[B3LYP] MgZnW2O8 (space group P2): theoretical direct gap Eg,dir = 4.700 eV
[HSE06@PBE] W2SSe3 (space group P3m1): theoretical energy band gap = 1.2 eV
[DFT-PBEsol] ordered MgSn0.5Ge0.5N2 (space group Pc): CBM effective mass = 0.20 m_0
[DFT-r2SCAN] fcc Ni: magnetization M = 0.7 μ_B/atom [observed: saturation moment per atom 0.62 μB (experimental value quoted from the CRC Handbook)]
[optB88-vdW] PbGeS2 (space group Pmc21), -1% uniaxial strain along [100]: CBM effective mass = 0.62 m_0
[PBE+U] BaMn6CoO12 (space group R-3): E_form = -2.0 eV atom⁻¹
[RPBE] BiSbSeTe2, freestanding sheet, biaxial strain ε∥ = +4%: E(ε) − E(0) = 21.88 meV/atom, avg. in-plane σ2D (tension > 0) = 2.517 N/m
[mBJ] ordered MnS0.5Se0.5 (space group C2/m), uniaxially strained by +1.6% along [001] (remark: doubtful): CBM effective mass = 1.60 m_0
[DFT-PBEsol] InNbTe4 (space group Imma): mean atomic volume = 30 Å^3/atom
[LAK] cubic LaAlO3 (space group Pm-3m) (remark: doubtful: it includes the strain energy of another functional's geometry): E_form = -3.7 eV atom⁻¹ [observed: LaAlO3 (perovskite, R-3c): formation enthalpy -1801.6 kJ/mol (298 K)]
[PBE+U] MgGd2Si2 (space group P4/mbm): a = 7.244 Å, lattice parameter c = 4.268 Å
[DFT-r2SCAN] SnGeO4 (space group P-421m): single-crystal elastic constant C44 = 117.4 GPa, VRH Poisson's ratio = 0.276, vL (polycrystal) = 7.580 km s⁻¹, polycrystalline shear wave velocity = 4.219 km s⁻¹, elastic Debye temperature θD = 635.7 K
[MACE-MPA-0 (machine-learned potential)] Fe3CoPdNi (space group P4mm): polycrystalline shear modulus in the Voigt-Reuss-Hill approximation = 57.14 GPa, modulus of elasticity (Hill average) = 152.5 GPa, single-crystal elastic constant C11 = 244.3 GPa, single-crystal elastic constant C12 = 59.62 GPa, single-crystal elastic constant C13 = 149.2 GPa, single-crystal elastic constant C33 = 198.0 GPa
[DFT-PBE] CuGaS2 (space group R3m): mean atomic volume = 18 Å^3/atom [observed: CuGaS2 (I-42d): volume 18.72 Å³/atom (diffraction)]
[PET-OMAD-S (machine-learned potential)] NbSi (space group Cmmm): mean atomic volume = 15 Å^3/atom
[DFT-PBEsol] Si3As4 (space group P31c), -3.6% biaxial strain in (0001), no Poisson relaxation (remark: doubtful): E(ε) − E(0) = 22.20 meV/atom
[DFT-PBEsol] NbRuN2 (space group P-6): average DOS within approximately ±0.4 eV of the Fermi level = 0.629 states/eV per atom
[PET-MAD-S 1.6+D3(BJ) (machine-learned potential)] ordered WS1.25Se0.75 (space group P3m1), (0001) in-plane biaxial strain of -0.5%: E(ε) − E(0) = 0.857 meV/atom, mean biaxial stress (tension positive) = -1.462 GPa
[DFT-PBE] ordered Hf0.5Zr0.5Si0.5Ge0.5O4 (space group I-4m2): theoretical energy band gap = 4.6 eV
[SevenNet-l3i5 (machine-learned potential)] Co3NiSi8 (space group I4/mmm): mean atomic volume = 13 Å^3/atom
[PET-MAD-S 1.6 (machine-learned potential)] HfSi4C5 (space group P3m1): mean atomic volume = 11 Å^3/atom
[PET-MAD-S 1.6 (machine-learned potential)] ordered SnS0.4Te0.6 (space group I4/mmm) (remark: without LO-TO splitting): ω_max(Γ) = 173 cm⁻¹
[PBE+U] Gd2Ru3Ga9 (space group Cmcm): largest on-site spin moment = 6.930 Bohr magnetons
[WC] CrPdOSe (space group Pm), uniaxially strained by +0.8% along [001]: magnetization M = 0.0 μ_B/atom
[vdW-DF2] monoclinic BaBiO3 (space group C2/m): E_form = -2.2 eV atom⁻¹
[DFT-PBE] Be5Sc (space group P6/mmm): K0 = 109 GPa
[DFT (LDA)] ordered Si0.5Sn0.5 (space group R-3m): mean atomic volume = 26 Å^3/atom
[DFT-PBEsol] Hf2NbTiO8 (space group P-42m), (001) in-plane biaxial strain of +1.5% (remark: doubtful: the cells may be in different spin or electronic states, so their differences needn't come from the stated change): E(ε) − E(0) = 5.544 meV/atom, mean biaxial stress (tension positive) = 6.305 GPa
[MACE-MPA-0 (machine-learned potential)] CdIn2SnO6 (space group P-6m2): K0 = 93 GPa
[DFT-PBE] Pb3Si5 (space group R3m): crystallographic density Dx = 5.646 g/cm³, average nearest-neighbor distance ⟨dNN⟩ = 2.512 Å, a = 4.285 Å, lattice parameter c = 42.27 Å, mean Pb-site bond distance (CN = 4) = 2.728 Å
[DFT-PBEsol] ScNbO4 (space group Cmmm), (010) in-plane biaxial strain of +1.2%: harmonic mean of the directional hole effective masses = 2.169 m_0
[r2SCAN+rVV10] Zr2BiAs3S12 (space group Pm) (remark: doubtful: it includes the strain energy of another functional's geometry): E_form = -0.6 eV atom⁻¹